[r2SCAN+U] Y2CoTiO6 in #14: calculated minimum direct energy gap = 3.02 eV
[HSE06] Na5CuO2S in #123: calculated minimum direct energy gap = 3.42 eV, calculated E_g^SOC = 3.10 eV
[HSE06] CsNa3U4Mo2O20 in #2: calculated minimum direct energy gap = 3.69 eV, calculated E_g^SOC = 3.28 eV, calculated direct gap E_g,dir with spin-orbit coupling included = 3.28 eV
[HSE06] KPbCr2F9 in #62: calculated minimum direct energy gap = 5.48 eV, calculated E_g^SOC = 5.41 eV
[r2SCAN+rVV10] C5H7N2O3PZn in P21/c: calculated minimum direct energy gap = 3.24 eV
[HSE06] NaAgPbF6 in #102: calculated minimum direct energy gap = 2.21 eV, calculated E_g^SOC = 2.00 eV, calculated direct gap E_g,dir with spin-orbit coupling included = 2.16 eV
[HSE06] MgMn2Se3 in #71: calculated minimum direct energy gap = 2.47 eV
[HSE06] Li2Pb3PaS6 in #12: calculated minimum direct energy gap = 2.14 eV
[HSE06] KAsBr4 in C2/c: calculated minimum direct energy gap = 3.55 eV, calculated E_g^SOC = 3.49 eV
[HSE06] C24H28F10N2O6 in #2: calculated minimum direct energy gap = 4.53 eV, calculated E_g^SOC = 4.48 eV
[HSE06] MgNiF4 in Cmmm: calculated minimum direct energy gap = 6.36 eV
[HSE06] CsNaThBr6 in #163: calculated minimum direct energy gap = 5.76 eV, calculated E_g^SOC = 5.56 eV, calculated direct gap E_g,dir with spin-orbit coupling included = 5.63 eV
[HSE06] CsTb2Ag3Se5 in #63 (remark: 4f levels left out): calculated minimum direct energy gap = 2.06 eV
[HSE06] InGaUBr6 in #163: calculated minimum direct energy gap = 2.00 eV
[r2SCAN+rVV10] Rb2PtI2Br4 in #139: calculated minimum direct energy gap = 0.85 eV, calculated E_g^SOC = 0.59 eV
[HSE06] Ba2NpO3N in #71: calculated minimum direct energy gap = 3.02 eV
[HSE06] Ra3Ti2S7 in #139: calculated minimum direct energy gap = 0.81 eV, calculated E_g^SOC = 0.63 eV, calculated direct gap E_g,dir with spin-orbit coupling included = 0.70 eV
[r2SCAN] LiCu3HfS4 in P-43m: calculated minimum direct energy gap = 2.24 eV, calculated E_g^SOC = 2.17 eV
[HSE06] CaLu2S4 in #62: calculated minimum direct energy gap = 2.43 eV, calculated E_g^SOC = 2.42 eV
[HSE06] KScIn2Br6 in R-3: calculated minimum direct energy gap = 3.58 eV, calculated E_g^SOC = 3.57 eV
[r2SCAN] LiEuAs2O7 in #1: calculated minimum direct energy gap = 0.75 eV
[HSE06] C14H10ClNO6 in #2: calculated minimum direct energy gap = 4.16 eV, calculated E_g^SOC = 4.16 eV
[HSE06] LaAgMo2O8 in #164: calculated minimum direct energy gap = 4.75 eV, calculated E_g^SOC = 4.68 eV
[HSE06] KAg3Se2 in C2/m: calculated minimum direct energy gap = 0.84 eV, calculated E_g^SOC = 0.74 eV; vs expt.: optical gap 1.0 eV (roughly, an indirect gap, at an unstated temperature, by UV–vis spectroscopy)
[HSE06] HfCrRuGa in #216: calculated minimum direct energy gap = 0.21 eV
[HSE06] Na2(OH)I in #11: calculated minimum direct energy gap = 3.87 eV, calculated E_g^SOC = 3.76 eV, calculated direct gap E_g,dir with spin-orbit coupling included = 3.76 eV
[HSE06] LiAc3Mn2O9 in #164: calculated minimum direct energy gap = 4.09 eV, calculated E_g^SOC = 3.63 eV
[HSE06] C10H2I2O2S2 in #14: calculated minimum direct energy gap = 1.65 eV, calculated E_g^SOC = 1.61 eV, calculated direct gap E_g,dir with spin-orbit coupling included = 1.61 eV
[r2SCAN+rVV10] RbPuSe4 in P4/nbm: calculated minimum direct energy gap = 0.61 eV, calculated E_g^SOC = 0.37 eV
[r2SCAN+U] Mn3Ti(PO4)4 in #6: calculated minimum direct energy gap = 0.60 eV
[HSE06] Sr3Y2O6 in #139: calculated minimum direct energy gap = 4.39 eV, calculated E_g^SOC = 4.08 eV
[HSE06] NaPmTe2 in R-3m (remark: 4f levels left out): calculated minimum direct energy gap = 2.77 eV, calculated E_g^SOC = 1.42 eV, calculated direct gap E_g,dir with spin-orbit coupling included = 2.50 eV